DFT results

crystal, symmetry, system, functional, calculated band gap [eV], experiment
Y5GaN6, "P2/m, No. 10", -, HSE12, 1.8, -
ordered Cd0.75Zn0.25Se, "Amm2, No. 38", +3.6% shear deformation between [010] and [100], LDA, 0.4, -
rhombohedral LaAlO3, -, +2.25% shear deformation between [1-100] and [11-20], GW (G0W0@HSE06), 5.4, "unstrained LaAlO3 (R-3c): band gap = 5.6 eV (single crystal, optical measurement)"
ZrV2Mo3, "P2/m, No. 10", -, HSE06, 0.0, -